Computed values

DFT (PBEsol) gives lithium arsenide (Li3As) (No. 225) a V/N of 14.0 Å^3/atom. As measured, Li3As (P63/mmc) has a volume of 16.27 Å³/atom (diffraction).
r2SCAN meta-GGA predicts that AgRhIr2 (No. 156) has a bulk elastic modulus of 246 GPa.
DFT (PBEsol) gives Zn2BeS3 (No. 156) (biaxially strained by +2% in the (10-10) plane) a lowest zone-centre optic mode frequency (negative when imaginary) of 68.06 cm-1, an average κL at 300 K of 18.23 W/mK, a κ_lat ⊥ c at 300 K of 19.08 W/mK, a c-axis κ_lat at 300 K of 16.52 W/mK and a lattice thermal conductivity (κxx + κyy + κzz)/3 at 300 K with one isotope per element of 19.21 W/mK.
MACE-MPA-0 (machine-learned potential) predicts that TaVSi2 (No. 187) has a V/N of 19.9 Å^3/atom.
DFT (PBEsol) gives CaCu5-type Cu5Y a bulk elastic modulus of 126 GPa.
LDA (VWN) gives Pd2ZrSi2 (No. 139) a D(E) averaged from about 0.2 eV below to about 0.2 eV above EF of 0.537 states/eV per atom.
DFT (PBE) predicts that rock-salt NbC (Fm-3m) (+3% biaxial strain in the (001) plane) has a calculated bandgap energy of 0.00 eV. In the lab, unstrained NbC (NaCl type, Fm-3m) shows a band gap of 0 eV (a metal, no gap).
DFT (PBEsol) predicts that zincblende zinc sulphide (No. 216) (-1% uniaxial strain parallel to [111]) has an a of 5.350 angstrom, a crystal density of 4.227 g/cm^3, a mean nearest-neighbour (NN) spacing of 2.312 angstrom, a minimum first-shell coordination distance d_min of Zn of 2.312 angstrom, a maximum distance from Zn to its first-shell neighbors of 2.318 angstrom and an average Poisson strain of 0.248 %. In experiments on unstrained ZnS (zinc blende, F-43m), the density is 4.1 g/cm³ (average for mineral). In experiments on unstrained ZnS (β, F-43m), a = 5.409 Å (300 K).